DFT results

orthorhombic BN in No. 67 by HSE → theoretical min. direct gap 4.36 eV [measured: BN (hexagonal (layered), P63/mmc): smallest direct gap = 6.42 eV (film, 300 K, photocurrent excitation spectroscopy)]
monoclinic NaGeSbO5 in No. 15 by HSE → theoretical min. direct gap 4.14 eV
triclinic RbB2F7 in No. 1 by HSE → theoretical min. direct gap 10.59 eV
trigonal CH6B6As in No. 164 by r²SCAN → theoretical min. direct gap 4.49 eV
tetragonal LiF (lithium fluoride) in No. 136 by r2SCAN+rVV10 → theoretical min. direct gap 8.36 eV [measured: LiF (Fm-3m): band gap = 14.2 eV]
B2S3 in P21/c by HSE → theoretical min. direct gap 3.27 eV
CuAl2Ge2As5 in C2 by r2SCAN+rVV10 → theoretical min. direct gap 0.81 eV
tetragonal Mn3As2 (manganese arsenide) in No. 137 by HSE → theoretical min. direct gap 1.40 eV
Ba2CdAs2 in Cmc21 by HSE → theoretical min. direct gap 1.07 eV
orthorhombic NaLiZnCl4 (sodium lithium zinc chloride) in No. 33 by r2SCAN+rVV10 → theoretical min. direct gap 5.24 eV
rhombohedral SbAsI3Br3 in No. 146 by HSE → theoretical min. direct gap 3.01 eV
BiAuO2 in R-3m by HSE → theoretical min. direct gap 2.93 eV, theoretical Eg^SOC 1.08 eV
Li2VO3(OH) in Pmn21 by r²SCAN → theoretical min. direct gap 4.26 eV
KBe2(BO3)F2 in R32 by HSE → theoretical min. direct gap 8.14 eV [measured: optical gap = 8.43 eV (UV absorption edge)]
Ca2(NO3)(OH)3 in P-62m by HSE → theoretical min. direct gap 5.27 eV
tetragonal BaSe3 (barium selenide) in No. 113 by r2SCAN+rVV10 → theoretical min. direct gap 1.39 eV [measured: smallest direct gap = 1.7 eV (powder, optical absorption edge)]
orthorhombic LuCuS2 (lutetium copper sulfide) in No. 62 by HSE → theoretical min. direct gap 2.77 eV
rhombohedral LuCu3(BO3)2 in No. 148 by r²SCAN → theoretical min. direct gap 1.35 eV
cubic NaPaXe2Cl6 in No. 225 by r2SCAN+rVV10 → theoretical min. direct gap 2.56 eV
LiNbWO6 in P-421m by HSE → theoretical min. direct gap 3.96 eV, theoretical Eg^SOC 3.87 eV
CaNbO2N in Cc by HSE → theoretical min. direct gap 3.05 eV
orthorhombic CoMnO4 (cobalt manganese oxide) in No. 65 by r²SCAN → theoretical min. direct gap 0.29 eV
orthorhombic LiTaO3 (lithium tantalum oxide) in No. 52 by HSE → theoretical min. direct gap 4.72 eV [measured: LiTaO3 (R3c): smallest direct gap = 4.9 eV (298 K)]
cubic NaCoC4O4 in No. 215 by HSE → theoretical min. direct gap 5.49 eV
hexagonal NOF3 in No. 186 by HSE → theoretical min. direct gap 7.73 eV
tetragonal CuInSnTe4 (copper indium tin telluride) in No. 82 by HSE → theoretical min. direct gap 1.01 eV
orthorhombic W2O3N2 in No. 59 by r²SCAN → theoretical min. direct gap 1.44 eV
wurtzite InSb in P63mc, no spin by r²SCAN → theoretical min. direct gap 0.05 eV [measured: InSb (sphalerite, F-43m): band gap = 0.18 eV (at Γ)]
monoclinic PNO4 in No. 14 by HSE → theoretical min. direct gap 3.90 eV
KNbO3 in R-3 by HSE → theoretical min. direct gap 5.59 eV
tetragonal RaPbW2O8 (radium lead tungsten oxide) in No. 82 by HSE → theoretical min. direct gap 5.26 eV
monoclinic Nd2Ti2O7 (neodymium titanium oxide) in No. 14 by HSE (remark: 4f levels left out) → theoretical min. direct gap 4.62 eV